Calculated properties

NaBeSb (P6_3/mmc, No. 194), neutral Sb(Be), biaxially strained by -1.6% in the (0001) plane, supercell of 24 atoms, pure-element chemical potentials by DFT (PBEsol) => E_f 1.57 eV
L10 CuNi by MEAM (force field) => Voigt–Reuss–Hill shear modulus 71.41 GPa, VRH Young's modulus 187.3 GPa, mixing energy relative to Ni and Cu in the Fm-3m structure 40.29 meV per atom, Poisson's ratio (Hill) 0.311, polycrystalline longitudinal elastic wave velocity vl 5.400 km/s, transverse acoustic velocity vT in polycrystalline form 2.826 km/s [experiment: Cu0.5Ni0.5 (alloy, Fm-3m): Young's modulus 200 GPa (film, homogeneous annealed foil, (111) texture, in-plane, microtensile test)]
AuCuSn2 (Pnnm, No. 58) by DFT (PBE) => atomic volume 21.6 Å³/atom
Ga3AlSb4 (P3m1, No. 156), (11-20) slab, t_film = 8.6 Å by DFT (PBEsol) => theoretical direct gap Eg,dir 1.168 eV
Li5LaSi4 (P4/m) by DFT (PBE) (remark: doubtful: it includes the strain energy of another functional's geometry) => heat of formation -0.13 eV per atom
Ti, (11-20) film, about 7 Å thick, with Ni for the outermost Ti by DFT (PBEsol) => ⟨dNN⟩ 2.370 Å, height difference Δz between the highest and lowest atoms 4.543 Å, substituent–host NN distance in the slab 2.272 Å
GeCrTe3, sheet by RPBE => net spin moment 0.60 μB per atom
ZrSSe (P3m1), neutral S vacancy (site 1 of 3), 36-atom cell, from the pure elements by r²SCAN+rVV10 (remark: doubtful: it includes the strain energy of another functional's geometry) => E_f 4.22 eV
PtNi3Al4 (P4/mmm, No. 123), neutral Pt(Al) (13-fold site), 32-atom supercell by DFT (r2SCAN) => N(E) within ~0.4 eV of EF 0.433 states/eV per atom
AgCrSe2 (R3m), (11-20) surface, 5.6 Å film by DFT (PBE) => WF 5.03 eV
ferroelectric orthorhombic ZrO2 by DFT (PBEsol) => heat of formation -3.54 eV per atom [experiment: ZrO2 (monoclinic, P21/c): formation enthalpy -3.73 eV/atom (298 K)]
BN (P-6m2, No. 187), 2D sheet, N = 3 layers by PET-OMat-S (machine-learned potential) (remark: doubtful: it includes the strain energy of another functional's geometry) => cleavage energy Ecl -0.07 J/m²
rhombohedral Sb, (11-20) slab, t_film = 4.3 Å by PET-MAD-S 1.6 (machine-learned potential) => E_surf 0.30 J/m²
CoC2N2S2 (C2/m, No. 12), neutral V(S), 28-atom supercell by rVV10 => average outward displacement of the defect's nearest neighbors 0.002 Å, maximum atomic displacement in the host lattice 0.246 Å
NiSi2 (Fm-3m), (111) surface, 15.7 Å film by DFT (r2SCAN) => WF 4.71 eV [experiment: NiSi2 (Fm-3m): work function 5.03 eV]
PtNiAl2 (Pmn2_1, No. 31) by DFT (PBEsol) => N(E) within ~0.4 eV of EF 0.362 states/eV per atom
MoSeS (P-3m1, No. 164), Bi(Mo) (next to 6 Se), doped with 25% bismuth by DFT (LDA) => theoretical gap between the highest occupied and lowest unoccupied levels 0.000 eV
Nb4P4SeS3 (C2) by DFT (PBEsol) (remark: doubtful: the average over energy may be far from the value at the Fermi level itself, and can even change the other way) => N(E) within ~0.4 eV of EF 0.514 states/eV per atom
In2GaAl2P5 (R3m, No. 160) by PET-OMat-S (machine-learned potential) => heat of formation -0.40 eV per atom
SnSiO4 (Pmn21), (100) surface, 7.4 Å film by HSE06@PBE => theoretical electronic band gap 2.24 eV
FeB-type TiSi, (100) slab, t_film = 13.1 Å by DFT (r2SCAN) (remark: doubtful: it includes the strain energy of another functional's geometry) => E_surf 2.45 J/m²
C15 HfZn2 (Fd-3m, No. 227), Ta(Hf), doped with 25% tantalum by DFT (PBE) (remark: doubtful) => N(E) within ~0.4 eV of EF 0.829 states/eV per atom
Pt3TeSe5 (Cm), neutral Se vacancy (site 4 of 5), 27-atom cell, from the pure elements by PBE+D3(BJ) => E_f 1.88 eV
NiSi (Pmmn, No. 59), (010) slab, t_film = 6.6 Å by DFT (r2SCAN) => ⟨dNN⟩ 2.294 Å, vertical distance between the film's topmost and bottommost nuclei 4.835 Å, smallest interatomic separation 2.264 Å
Pb2SSe (R-3m), (11-20) surface, 6.4 Å film by PW91 (remark: doubtful: it includes the strain energy of another functional's geometry) => E_surf 0.51 J/m²
GdCo5 (P6/mmm, No. 191) by DFT (PBE) => net spin moment 2.37 μB per atom [experiment: saturation moment per atom 0.2 μB (hexagonal, 0 K)]
Ga4AlP2As3 (R3m), (11-20) surface, 7.9 Å film by hybrid DFT (HSE06) => ionization potential (IP) 5.60 eV
Ta2PdS6 (C2/m, No. 12), neutral V(S) (site 2 of 3), pure-element reservoirs, 27-atom supercell by DFT (LDA) (remark: doubtful: it includes the strain energy of another functional's geometry) => E_f 3.11 eV
RuNiSi4 (P4/mmm) by DFT (PBE) => N(E) within ~0.2 eV of EF 0.354 states/eV per atom, Voigt–Reuss–Hill shear modulus 44.48 GPa, VRH Young's modulus 121.9 GPa, second-order elastic constant C11 201.8 GPa, second-order elastic constant C12 113.5 GPa, second-order elastic constant C13 145.3 GPa
Ca2SeS (P4/mmm, No. 123) by DFT (r2SCAN) => Voigt–Reuss–Hill shear modulus 37.76 GPa, VRH Young's modulus 92.03 GPa, mixing energy relative to CaS and CaSe in the Fm-3m structure 16.11 meV per atom, Poisson's ratio (Hill) 0.219, polycrystalline longitudinal elastic wave velocity vl 5.716 km/s, transverse acoustic velocity vT in polycrystalline form 3.429 km/s
MoRu3Cu2 (P-6m2, No. 187), Au(Ru) (next to 3 Cu, 3 Mo and 6 Ru), doped with 8.33% gold by DFT (r2SCAN) => N(E) within ~0.4 eV of EF 0.934 states/eV per atom
Ta2O5 (Cmmm) by vdW-DF-cx => atomic volume 13.9 Å³/atom [experiment: Ta2O5 (Pmmm): volume 12.73 Å³/atom (diffraction)]